Crystal	Symmetry	System	Functional	Result	expt.
ordered Mg0.25Zn0.75Se	Pm, No. 6	-	PBEsol+D3(BJ)	calculated band gap 1.7 eV	-
CaGa2Sb2O7	R32, No. 155	-	OFR2	electron effective mass 0.92 electron masses	-
Mg2NiCu	P4/mmm	-	PET-OMat-S (machine-learned potential)	shear modulus (Hill average) 31.59 GPa; Young's modulus (Hill average) 83.50 GPa; elastic constant C11 93.61 GPa; elastic constant C12 71.21 GPa; elastic constant C13 70.73 GPa; elastic constant C33 90.13 GPa	-
Rh2PtSn	P4/mmm, No. 123	-	DFT (r2SCAN)	formation energy -0.3 eV per atom	-
Pd	Fm-3m, No. 225	+0.75% (111) biaxial strain	DFT (r2SCAN)	density of states within about 0.2 eV of the Fermi level 2.148 states/eV per atom; mean Fermi velocity 2.929 10⁵ m/s; Drude plasma energy (mean over directions) 7.313 eV; Drude plasma energy (in the basal plane) 7.218 eV; Drude plasma energy (along c) 7.501 eV; resistivity times mean free path, ρλ (mean over directions) 4.475 10⁻¹⁶ Ω m²	unstrained Pd (Fm-3m): plasma energy = 6.5 eV (crystalline, Drude fit), plasma energy = 5.46 eV (Drude fit by eye to infrared optical constants), plasma energy = 5.5 eV
Sr2SnO4	Cmce, No. 64	-3% (100) biaxial strain, out-of-plane dimension fixed	MACE-MPA-0+D3(BJ) (machine-learned potential)	lowest optical phonon at the zone centre (negative if imaginary) 15.00 cm⁻¹	-
wurtzite SiC	-	shear strain of +4.5% between the [1-100] and [11-20] directions	hybrid DFT (HSE06)	calculated smallest direct gap 4.966 eV	unstrained SiC (3C, F-43m): smallest direct gap = 5.8 eV (X5v-X1c critical point transition, assigned with band calculation, reflectivity)
BeO	Pm-3n, No. 223	-	DFT (r2SCAN)	bulk modulus 177 GPa	BeO (bromellite, wurtzite, P63mc): bulk modulus = 212 GPa (assuming K' = 4)
Mg2NCl	P6_3/mmc, No. 194	-	DD-RSH-CAM	calculated smallest direct gap 4.328 eV	-
ZrMoW2N2	Amm2, No. 38	-	DFT-PBEsol	lowest optical phonon at the zone centre (negative if imaginary) -30.49 cm⁻¹	-
Ba3La	P-6m2, No. 187	lattice fixed to that of Ba3Sr	DFT-PBEsol	resistivity times mean free path, ρλ (along c) 33.38 10⁻¹⁶ Ω m²	-
ZnO	R3m	+1.5% uniaxial strain along [0001]	Tersoff (force field)	volume 12 Å³ per atom	unstrained ZnO (P63mc): volume = 11.90 Å³/atom (298 K, diffraction)